Relaxed structures from a DFT study of In on Bi's site in SrBi2Ta2O9 (Cmc21)

They can include metastable forms and reference structures, such as a clean host or a free molecule. Learned potentials proposed many of the starting structures, and made any amorphous part.

A periodic cell (Bi15InO72Sr8Ta16, charge -2), relaxed in r2SCAN with forces of up to 0.16 eV/Å left:
112
Lattice="0 0 -11.1166 0 11.1055 -5.5583 12.5713 -2.7764 0" pbc="T T T"
O 10.47 8.411 -15.518
O 1.672 8.367 -15.404
O 6.295 8.38 -15.148
O 12.541 3.932 -14.096
O 8.624 4.566 -14.101
O 3.939 7.278 -14.117
Ta 10.469 4.186 -14.009
Ta 2.094 6.966 -14.017
Sr 0.011 9.754 -13.983
Bi 5.086 9.595 -13.624
Bi 5.06 3.997 -13.543
Bi 7.559 6.767 -13.549
O 10.447 2.695 -12.737
O 1.998 5.506 -12.733
O 10.498 8.244 -12.74
O 1.732 2.748 -12.605
O 10.877 5.496 -12.609
O 1.698 8.285 -12.619
O 6.397 2.772 -12.4
O 6.276 5.504 -12.351
O 6.31 8.266 -12.379
O 3.979 4.096 -11.392
O 8.625 6.607 -11.36
O 8.617 0.996 -11.301
O 12.548 1.61 -11.265
O 12.564 7.163 -11.276
O 3.943 9.353 -11.298
Sr 0.028 1.402 -11.186
Ta 10.468 1.383 -11.221
Ta 2.147 4.184 -11.23
Sr 0.005 6.926 -11.2
Ta 10.468 6.925 -11.225
Ta 2.107 9.707 -11.22
In 4.843 1.396 -10.908
Bi 7.563 -1.218 -10.763
Bi 7.462 4.236 -10.782
Bi 5.053 7.119 -10.804
O 10.427 2.86 -9.951
O 10.491 8.403 -9.955
O 2.085 0.024 -9.875
O 2.048 5.636 -9.938
O 10.859 0.056 -9.829
O 1.811 2.83 -9.825
O 10.855 5.598 -9.832
O 1.681 8.371 -9.833
O 6.254 5.636 -9.589
O 6.309 8.422 -9.576
O 6.292 -0.017 -9.515
O 6.365 2.848 -9.478
O 3.94 7.3 -8.564
O 12.568 -1.595 -8.527
O 8.637 -1.051 -8.535
O 12.551 3.917 -8.501
O 8.623 4.565 -8.488
Ta 10.484 -1.372 -8.44
Ta 2.149 1.414 -8.416
Sr 0.009 4.172 -8.432
Ta 10.461 4.18 -8.437
Ta 2.1 6.963 -8.437
Sr 0 9.737 -8.425
O 3.95 1.75 -8.164
Bi 7.478 1.243 -8.107
Bi 5.046 3.913 -8.054
Bi 7.536 6.724 -8.005
Bi 5.072 9.542 -8.003
O 10.438 2.689 -7.175
O 2.104 5.477 -7.168
O 10.453 8.248 -7.19
O 2.04 -0.069 -7.137
O 10.885 5.503 -7.05
O 1.684 8.28 -7.055
O 10.866 -0.052 -7.043
O 1.628 2.741 -7.046
O 6.263 -0.062 -6.795
O 6.329 2.69 -6.768
O 6.271 5.426 -6.8
O 6.282 8.186 -6.796
O 8.626 6.572 -5.788
O 3.931 9.263 -5.758
O 8.624 0.985 -5.695
Ta 10.458 1.376 -5.663
O 12.556 1.656 -5.724
O 3.929 3.768 -5.75
Ta 2.091 4.145 -5.668
Ta 10.469 6.94 -5.674
Ta 2.112 9.72 -5.658
O 0.001 9.978 -5.745
Sr 0.002 1.362 -5.645
Sr 12.565 4.159 -5.646
Bi 5.026 1.561 -5.266
Bi 7.552 -1.175 -5.228
Bi 7.535 4.307 -5.235
Bi 5.031 7.079 -5.228
O 2.095 0.063 -4.365
O 10.433 2.861 -4.394
O 2.091 5.617 -4.386
O 10.907 0.053 -4.274
O 1.674 2.819 -4.274
O 10.865 5.618 -4.279
O 6.26 0.089 -4.019
O 6.317 2.843 -4.044
O 6.286 5.621 -4.019
O 8.645 -1.017 -3.05
O 3.948 1.778 -3.05
Ta 10.482 -1.368 -2.894
O 0.01 1.153 -2.928
Ta 2.12 1.411 -2.879
Sr 0.006 4.185 -2.858
Bi 7.539 1.234 -2.441
O 2.108 -0.076 -1.602
O 10.86 -0.056 -1.491
O 6.382 -0.187 -1.298

A periodic cell (Bi15InO72Sr8Ta16), relaxed in r2SCAN with forces of up to 0.13 eV/Å left:
112
Lattice="0 0 -11.1166 0 11.1055 -5.5583 12.5713 -2.7764 0" pbc="T T T"
O 10.491 8.378 -15.527
O 1.669 8.341 -15.419
O 6.275 8.445 -15.097
O 8.625 4.536 -14.118
O 3.937 7.332 -14.147
Ta 10.469 4.171 -14.014
O 0.014 6.664 -14.043
Ta 2.094 6.929 -14.009
Sr 0.005 9.726 -14.003
Bi 4.997 3.98 -13.48
Bi 7.499 6.794 -13.513
Bi 5.012 9.598 -13.521
O 10.449 2.678 -12.751
O 2.205 5.421 -12.753
O 10.443 8.234 -12.76
O 1.643 2.698 -12.64
O 10.87 5.489 -12.629
O 1.708 8.253 -12.628
O 6.302 2.731 -12.278
O 6.237 5.491 -12.303
O 6.278 8.26 -12.331
O 8.608 1.013 -11.309
O 3.911 3.481 -11.317
O 0.02 4.411 -11.316
O 8.619 6.58 -11.319
O 3.951 9.332 -11.323
O 0.009 9.971 -11.338
Sr 12.543 -1.424 -11.221
Ta 10.455 1.367 -11.241
Ta 2.089 4.102 -11.238
Sr 12.569 4.144 -11.225
Ta 10.473 6.931 -11.245
Ta 2.098 9.707 -11.25
Bi 5.017 7.156 -10.752
Bi 7.472 -1.154 -10.724
In 5.228 1.7 -10.674
Bi 7.583 4.398 -10.717
O 2.005 0.025 -9.983
O 10.449 2.84 -9.97
O 2.192 5.588 -9.98
O 10.46 8.396 -9.968
O 10.879 0.033 -9.86
O 1.625 2.804 -9.855
O 10.899 5.592 -9.869
O 1.698 8.359 -9.868
O 6.222 0.141 -9.523
O 6.262 5.683 -9.538
O 6.274 8.445 -9.544
O 6.433 2.96 -9.433
O 3.944 1.689 -8.867
O 8.611 -1.037 -8.597
O 8.656 4.617 -8.566
O 0.01 6.657 -8.563
Ta 10.454 -1.387 -8.47
O 0.005 1.144 -8.49
Ta 2.114 1.383 -8.508
Ta 10.482 4.173 -8.465
Ta 2.096 6.932 -8.47
Sr 12.568 6.94 -8.452
O 3.938 7.357 -8.525
Sr 12.565 1.365 -8.424
Bi 5.097 4.05 -7.991
Bi 7.534 6.824 -7.967
Bi 7.509 1.261 -7.948
Bi 4.964 9.552 -7.935
O 2.179 -0.106 -7.226
O 10.442 2.688 -7.194
O 2.118 5.447 -7.201
O 10.435 8.226 -7.196
O 10.828 -0.066 -7.074
O 1.803 2.687 -7.089
O 10.897 5.475 -7.072
O 1.668 8.241 -7.082
O 6.246 -0.074 -6.754
O 6.285 5.476 -6.789
O 6.284 8.286 -6.768
O 6.268 2.685 -6.741
O 0.001 4.354 -5.785
O 8.623 6.529 -5.773
O 12.555 7.159 -5.794
O 3.915 9.295 -5.773
O 8.605 1.028 -5.736
Sr 0 1.392 -5.679
Ta 10.455 1.366 -5.68
O 3.971 3.802 -5.71
Ta 2.123 4.137 -5.681
Sr 12.57 4.112 -5.657
Ta 10.474 6.907 -5.687
Ta 2.059 9.672 -5.689
Bi 7.51 -1.186 -5.16
Bi 4.998 1.593 -5.152
Bi 7.53 4.36 -5.158
Bi 4.995 7.142 -5.164
O 2.109 0.071 -4.422
O 10.496 2.839 -4.406
O 2.089 5.611 -4.413
O 10.856 0.031 -4.295
O 1.686 2.805 -4.307
O 10.893 5.576 -4.297
O 6.234 0.102 -3.957
O 6.254 5.657 -3.982
O 6.285 2.869 -3.939
O 12.56 -1.653 -2.973
O 8.599 -1.028 -2.974
O 3.924 1.79 -2.988
Ta 10.447 -1.383 -2.9
Ta 2.076 1.389 -2.899
Sr 12.558 1.375 -2.89
Bi 7.462 1.251 -2.373
O 2.124 -0.118 -1.656
O 10.863 -0.065 -1.51
O 6.091 0.054 -1.117

A periodic cell (Bi15InO72Sr8Ta16, charge -1, atomic moments summing to 0.7 μB), relaxed in r2SCAN with forces of up to 0.12 eV/Å left:
112
Lattice="0 0 -11.1166 0 11.1055 -5.5583 12.5713 -2.7764 0" pbc="T T T"
O 10.459 8.408 -15.531
O 1.682 8.366 -15.41
O 6.29 8.416 -15.125
O 12.564 3.916 -14.084
O 8.624 4.556 -14.101
O 3.942 7.318 -14.12
Ta 10.47 4.182 -14.011
Ta 2.098 6.954 -14.016
Sr 0.008 9.74 -13.991
Bi 5.048 9.572 -13.566
Bi 5.032 3.975 -13.51
Bi 7.539 6.764 -13.53
O 10.451 2.686 -12.752
O 10.458 8.233 -12.754
O 2.092 5.48 -12.734
O 1.695 2.727 -12.62
O 10.881 5.491 -12.617
O 1.694 8.278 -12.624
O 6.338 2.713 -12.347
O 6.265 5.474 -12.331
O 6.296 8.248 -12.349
O 3.959 3.819 -11.355
O 8.62 1.006 -11.318
O 12.562 1.627 -11.29
O 8.625 6.565 -11.341
O 12.565 7.182 -11.296
O 3.945 9.343 -11.323
Sr 0.007 1.386 -11.198
Ta 10.471 1.38 -11.231
Ta 2.121 4.151 -11.232
Sr 0.005 6.925 -11.21
Ta 10.472 6.928 -11.232
Ta 2.102 9.706 -11.233
In 5.118 1.553 -10.788
Bi 5.037 7.131 -10.763
Bi 7.542 -1.202 -10.747
Bi 7.53 4.318 -10.749
O 10.439 2.861 -9.966
O 10.458 8.41 -9.969
O 2.094 0.044 -9.923
O 2.112 5.619 -9.948
O 10.867 0.054 -9.84
O 1.724 2.816 -9.841
O 10.874 5.6 -9.843
O 1.689 8.368 -9.848
O 6.269 5.658 -9.571
O 6.292 8.436 -9.56
O 6.272 0.068 -9.535
O 6.367 2.88 -9.496
O 8.625 -1.024 -8.56
O 12.558 -1.622 -8.521
Ta 10.477 -1.377 -8.45
Ta 2.135 1.407 -8.451
O 12.564 3.907 -8.524
O 8.631 4.576 -8.531
O 3.942 7.33 -8.545
O 3.96 1.77 -8.42
Sr 0.002 4.164 -8.431
Ta 10.471 4.179 -8.45
Ta 2.1 6.956 -8.448
Sr 0.003 9.729 -8.434
Bi 7.515 1.23 -8.016
Bi 5.043 3.947 -8.019
Bi 7.536 6.759 -7.977
Bi 5.034 9.556 -7.966
O 2.09 -0.075 -7.167
O 10.439 2.684 -7.192
O 2.11 5.476 -7.174
O 10.449 8.233 -7.2
O 10.858 -0.059 -7.054
O 1.669 2.726 -7.063
O 10.887 5.491 -7.057
O 1.679 8.275 -7.065
O 6.268 -0.086 -6.781
O 6.305 2.681 -6.765
O 6.274 5.448 -6.785
O 6.289 8.23 -6.78
O 3.936 3.76 -5.763
O 8.627 6.55 -5.781
O 3.933 9.291 -5.777
O 8.619 1.001 -5.729
Sr 0 1.375 -5.658
Ta 10.46 1.377 -5.671
O 12.562 1.636 -5.742
Ta 2.096 4.143 -5.677
Ta 10.473 6.931 -5.678
O 12.569 7.191 -5.749
Ta 2.101 9.71 -5.671
Sr 0 6.926 -5.649
Bi 7.538 -1.19 -5.199
Bi 5.022 1.569 -5.21
Bi 7.532 4.333 -5.205
Bi 5.029 7.105 -5.206
O 2.102 0.063 -4.385
O 10.449 2.86 -4.406
O 2.108 5.614 -4.392
O 10.883 0.05 -4.281
O 1.678 2.816 -4.287
O 10.875 5.606 -4.285
O 6.263 0.097 -3.995
O 6.3 2.859 -4.007
O 6.278 5.643 -4.003
O 12.569 -1.637 -2.954
O 8.625 -1.009 -3.001
O 3.939 1.776 -3.021
Ta 10.47 -1.373 -2.896
Ta 2.1 1.403 -2.89
Sr 0 4.175 -2.869
Bi 7.531 1.227 -2.418
O 2.114 -0.084 -1.619
O 10.868 -0.062 -1.497
O 6.277 -0.089 -1.22

A periodic cell (Bi15InO72Sr8Ta16), relaxed in r2SCAN with forces of up to 0.20 eV/Å left:
112
Lattice="0 0 -11.1166 0 11.1055 -5.5583 12.5713 -2.7764 0" pbc="T T T"
O 10.484 8.377 -15.521
O 1.668 8.332 -15.417
O 6.274 8.446 -15.098
O 8.621 4.531 -14.118
O 3.935 7.322 -14.142
Ta 10.468 4.165 -14.008
O 0.006 6.666 -14.033
Ta 2.094 6.928 -14.004
Sr 0.002 9.718 -13.998
Bi 4.999 3.956 -13.476
Bi 7.497 6.781 -13.515
Bi 5.012 9.584 -13.528
O 10.442 2.671 -12.75
O 10.431 8.228 -12.755
O 2.195 5.424 -12.738
O 1.641 2.7 -12.639
O 10.86 5.484 -12.622
O 1.707 8.253 -12.625
O 6.271 2.676 -12.275
O 6.247 5.467 -12.305
O 6.277 8.252 -12.333
O 8.608 1.003 -11.309
O 3.908 3.483 -11.301
O 0.015 4.406 -11.315
O 8.617 6.565 -11.298
O 3.948 9.325 -11.319
O 0.007 9.965 -11.336
Sr 12.541 -1.433 -11.221
Ta 10.456 1.361 -11.236
Ta 2.08 4.099 -11.233
Sr 12.568 4.142 -11.221
Ta 10.472 6.926 -11.238
Ta 2.098 9.701 -11.243
Bi 7.474 -1.154 -10.74
Bi 7.597 4.407 -10.705
Bi 5.015 7.154 -10.743
In 5.218 1.73 -10.639
O 1.995 0.013 -9.964
O 10.453 2.837 -9.969
O 2.171 5.576 -9.966
O 10.46 8.393 -9.964
O 10.877 0.028 -9.854
O 1.616 2.793 -9.855
O 10.904 5.59 -9.863
O 1.695 8.348 -9.864
O 6.221 0.149 -9.545
O 6.268 5.684 -9.533
O 6.278 8.45 -9.545
O 6.438 2.972 -9.414
O 3.938 1.685 -8.855
O 8.608 -1.029 -8.586
O 8.66 4.615 -8.573
Ta 10.45 -1.39 -8.461
O 0 1.137 -8.476
Ta 2.105 1.379 -8.501
Ta 10.488 4.168 -8.46
O 0.006 6.654 -8.548
Ta 2.1 6.93 -8.465
O 3.942 7.326 -8.542
Sr 12.564 1.362 -8.418
Sr 0 9.713 -8.445
Bi 7.506 1.259 -7.961
Bi 5.096 4.064 -7.985
Bi 7.549 6.819 -7.958
Bi 4.986 9.559 -7.949
O 2.174 -0.099 -7.207
O 10.435 2.681 -7.193
O 2.117 5.452 -7.186
O 10.429 8.224 -7.192
O 10.828 -0.072 -7.066
O 1.798 2.69 -7.086
O 10.889 5.47 -7.066
O 1.679 8.243 -7.078
O 6.244 -0.079 -6.765
O 6.294 5.467 -6.786
O 6.28 8.262 -6.772
O 6.262 2.677 -6.743
O 12.568 1.577 -5.781
O 8.622 6.525 -5.773
O 12.548 7.15 -5.789
O 3.919 9.305 -5.757
Sr 12.57 -1.389 -5.674
O 8.602 1.021 -5.729
Ta 10.451 1.362 -5.677
O 3.967 3.803 -5.698
Ta 2.119 4.134 -5.677
Sr -0.001 6.888 -5.654
Ta 10.475 6.904 -5.681
Ta 2.067 9.669 -5.684
Bi 7.519 -1.183 -5.176
Bi 5.002 1.595 -5.16
Bi 5.001 7.142 -5.168
Bi 7.536 4.355 -5.148
O 2.102 0.055 -4.404
O 10.494 2.838 -4.405
O 2.075 5.599 -4.396
O 10.858 0.029 -4.291
O 1.684 2.795 -4.304
O 10.886 5.575 -4.29
O 6.237 0.101 -3.969
O 6.258 5.663 -3.986
O 6.279 2.873 -3.944
O 12.553 -1.657 -2.965
O 8.601 -1.022 -2.981
O 3.921 1.784 -2.979
Ta 10.449 -1.387 -2.897
Ta 2.075 1.385 -2.894
Sr 12.556 1.374 -2.891
Bi 7.477 1.228 -2.376
O 2.113 -0.109 -1.634
O 10.862 -0.07 -1.506
O 6.137 -0.015 -1.16

A periodic cell (Bi35InO162Sr18Ta36, charge -2), relaxed in r2SCAN:
252
Lattice="12.5713 8.3291 0 12.5713 -8.3291 0 0 0 -16.6749" pbc="T T T"
In 4.844 1.378 -16.478
Bi 17.619 -1.274 -16.353
Bi 7.572 -1.229 -16.318
Bi 20.118 1.536 -16.311
Bi 7.487 4.212 -16.326
Bi 17.581 4.312 -16.337
O 10.46 -2.695 -15.534
O 14.632 -2.69 -15.516
O 23.028 0.078 -15.529
O 14.67 2.842 -15.53
O 10.448 2.855 -15.524
O 10.851 -5.498 -15.405
O 14.384 -5.5 -15.39
O 2.073 0.025 -15.449
O 10.879 0.053 -15.404
O 14.261 0.052 -15.411
O 10.874 5.607 -15.407
O 14.245 5.588 -15.415
O 6.299 -2.734 -15.145
O 18.831 -2.72 -15.148
O 6.295 -0.021 -15.068
O 18.872 0.058 -15.139
O 18.839 2.834 -15.127
O 6.369 2.838 -15.024
O 16.514 4.522 -14.159
O 12.544 -7.149 -14.097
O 12.567 -1.631 -14.075
O 8.636 -1.041 -14.108
O 16.515 -1.014 -14.121
O 21.189 1.764 -14.129
O 12.568 3.909 -14.087
O 8.635 4.562 -14.076
Ta 10.478 -6.928 -14.016
Sr 12.578 -4.164 -14.009
Ta 10.475 -1.38 -14.013
Ta 14.67 -1.376 -14.016
Ta 2.149 1.411 -13.989
Sr 12.57 1.398 -13.989
Ta 10.474 4.182 -14.014
Ta 14.672 4.178 -14.026
Sr 12.586 6.976 -13.999
Bi 7.483 1.247 -13.654
O 3.948 1.742 -13.721
Bi 17.612 -4.422 -13.617
Bi 7.531 -4.347 -13.558
Bi 20.11 -1.605 -13.566
Bi 5.092 -1.504 -13.627
Bi 17.607 1.188 -13.563
O 14.688 2.697 -12.75
O 10.457 -2.864 -12.75
O 14.681 -2.853 -12.74
O 2.03 -0.076 -12.712
O 23.036 -0.081 -12.746
O 10.455 2.696 -12.741
O 10.857 -5.605 -12.622
O 14.196 -5.591 -12.618
O 10.865 -0.051 -12.619
O 14.262 -0.052 -12.63
O 10.89 5.5 -12.626
O 14.278 5.498 -12.628
O 18.83 -2.888 -12.361
O 6.312 -2.84 -12.373
O 18.874 -0.102 -12.355
O 18.829 2.688 -12.356
O 6.256 -0.056 -12.342
O 6.319 2.693 -12.31
O 21.193 -1.786 -11.365
O 16.516 0.988 -11.354
O 8.613 -4.552 -11.343
O 16.498 -4.576 -11.303
O 12.546 -3.907 -11.289
O 3.945 -1.758 -11.295
O 8.622 1.002 -11.253
O 12.581 1.635 -11.306
O 12.551 7.169 -11.28
Sr 12.561 -6.964 -11.223
Ta 10.466 -4.177 -11.239
Ta 14.666 -4.188 -11.245
Sr 12.572 -1.397 -11.218
Ta 10.453 1.375 -11.237
Ta 14.67 1.378 -11.244
Sr 12.568 4.154 -11.217
Ta 10.466 6.924 -11.242
Ta 14.678 6.927 -11.237
Bi 7.545 -1.17 -10.798
Bi 17.61 -1.215 -10.785
Bi 5.018 1.565 -10.833
Bi 20.103 1.579 -10.772
Bi 7.518 4.322 -10.803
Bi 17.605 4.383 -10.793
O 10.435 -2.693 -9.97
O 14.676 -2.703 -9.965
O 23.004 0.076 -9.97
O 10.464 2.858 -9.964
O 14.694 2.852 -9.969
O 2.105 0.068 -9.947
O 14.27 0.052 -9.851
O 10.863 -5.501 -9.847
O 14.242 -5.507 -9.846
O 10.893 0.052 -9.846
O 10.857 5.602 -9.843
O 14.252 5.597 -9.85
O 6.309 -2.671 -9.582
O 18.84 -2.691 -9.584
O 6.261 0.095 -9.574
O 18.868 0.091 -9.576
O 6.287 2.863 -9.581
O 18.83 2.878 -9.578
O 8.624 -0.988 -8.569
O 16.518 -1.008 -8.568
O 21.186 1.776 -8.567
O 16.517 4.561 -8.579
O 12.553 -7.193 -8.531
Ta 10.464 -6.93 -8.465
Ta 14.669 -6.923 -8.464
O 12.568 -1.637 -8.532
Ta 10.463 -1.37 -8.468
Ta 14.671 -1.379 -8.467
O 3.933 1.789 -8.542
O 12.571 3.919 -8.527
Ta 10.459 4.179 -8.463
Ta 14.674 4.183 -8.468
O 8.615 4.544 -8.54
Sr 12.564 -4.153 -8.446
Sr 12.57 1.401 -8.446
Sr 12.568 6.949 -8.447
Bi 17.594 -4.353 -8.017
Bi 7.53 -4.343 -7.998
Bi 5.044 -1.558 -8.006
Bi 20.11 -1.582 -7.997
Bi 7.529 1.22 -8.025
Bi 17.598 1.2 -7.992
O 10.451 -2.855 -7.196
O 14.683 -2.852 -7.187
O 2.107 -0.069 -7.178
O 23.018 -0.079 -7.192
O 10.454 2.697 -7.191
O 14.692 2.7 -7.195
O 10.871 -5.611 -7.072
O 14.247 -5.604 -7.07
O 10.874 -0.055 -7.07
O 14.264 -0.053 -7.076
O 10.876 5.497 -7.069
O 14.271 5.499 -7.071
O 6.294 -2.873 -6.803
O 18.832 -2.868 -6.797
O 6.277 -0.089 -6.813
O 18.869 -0.101 -6.797
O 6.304 2.694 -6.821
O 18.84 2.676 -6.799
O 8.621 -4.554 -5.792
O 16.511 -4.556 -5.799
O 12.566 -3.918 -5.761
O 3.945 -1.769 -5.784
O 21.196 -1.765 -5.796
O 8.62 1.003 -5.788
O 16.516 1.001 -5.794
O 12.57 1.636 -5.764
O 12.569 7.185 -5.766
Sr 12.572 -6.951 -5.659
Ta 10.469 -4.179 -5.689
Ta 14.669 -4.182 -5.685
Sr 12.569 -1.398 -5.671
Ta 10.464 1.376 -5.689
Ta 14.671 1.38 -5.689
Sr 12.57 4.155 -5.665
Ta 10.471 6.928 -5.686
Ta 14.67 6.93 -5.684
Bi 7.548 -1.194 -5.209
Bi 17.612 -1.219 -5.204
Bi 5.031 1.565 -5.226
Bi 20.109 1.571 -5.21
Bi 7.538 4.332 -5.226
Bi 17.598 4.356 -5.202
O 10.459 -2.704 -4.421
O 14.682 -2.702 -4.411
O 2.097 0.066 -4.397
O 23.044 0.079 -4.415
O 10.453 2.856 -4.415
O 14.677 2.853 -4.415
O 10.877 -5.496 -4.294
O 14.26 -5.498 -4.29
O 10.874 0.063 -4.296
O 14.265 0.058 -4.298
O 10.879 5.611 -4.291
O 14.257 5.604 -4.295
O 6.322 2.853 -4.055
O 6.295 -2.667 -4.015
O 18.859 -2.683 -4.019
O 6.271 0.103 -4.022
O 18.867 0.099 -4.019
O 18.845 2.878 -4.018
O 8.633 -1.029 -3.063
O 3.952 1.76 -3.091
O 12.58 -7.166 -2.969
O 12.556 -1.62 -3.011
O 16.513 -1.023 -2.993
O 21.201 1.767 -3.015
O 12.562 3.914 -2.98
O 16.514 4.532 -3.025
O 8.628 4.561 -3.022
Ta 10.48 -6.926 -2.903
Sr 12.578 -4.154 -2.872
Ta 10.474 -1.379 -2.915
Ta 14.659 -1.37 -2.912
Ta 2.118 1.403 -2.899
Sr 12.565 1.4 -2.885
Ta 10.473 4.18 -2.906
Ta 14.668 4.183 -2.902
Sr 12.577 6.964 -2.873
Bi 7.548 -4.349 -2.416
Bi 17.636 -4.325 -2.409
Bi 20.148 -1.563 -2.415
Bi 5.063 -1.544 -2.422
Bi 7.553 1.242 -2.429
Bi 17.604 1.202 -2.421
O 10.469 -2.857 -1.637
O 14.582 -2.823 -1.631
O 2.103 -0.077 -1.621
O 23.044 -0.079 -1.643
O 10.439 2.696 -1.633
O 14.673 2.703 -1.633
O 10.876 -5.611 -1.512
O 14.32 -5.589 -1.508
O 10.858 -0.06 -1.512
O 14.248 -0.046 -1.522
O 10.878 5.495 -1.512
O 14.26 5.499 -1.516
O 6.383 -0.171 -1.287
O 6.396 2.763 -1.279
O 6.286 -2.905 -1.236
O 18.86 -2.838 -1.231
O 18.874 -0.102 -1.236
O 18.857 2.657 -1.24
O 16.557 -4.227 -0.287
O 21.203 -1.732 -0.261
O 8.623 -4.558 -0.241
O 12.556 -3.955 -0.171
O 3.933 -1.842 -0.211
O 8.62 1.005 -0.191
O 16.511 1.012 -0.25
O 12.56 1.635 -0.204
O 12.574 7.191 -0.202
Sr 12.603 -6.933 -0.082
Ta 10.476 -4.178 -0.122
Ta 14.715 -4.156 -0.127
Ta 2.103 -1.393 -0.11
Sr 12.574 -1.416 -0.099
Ta 10.473 1.374 -0.12
Ta 14.667 1.372 -0.128
Sr 12.57 4.155 -0.098
Ta 10.472 6.932 -0.123
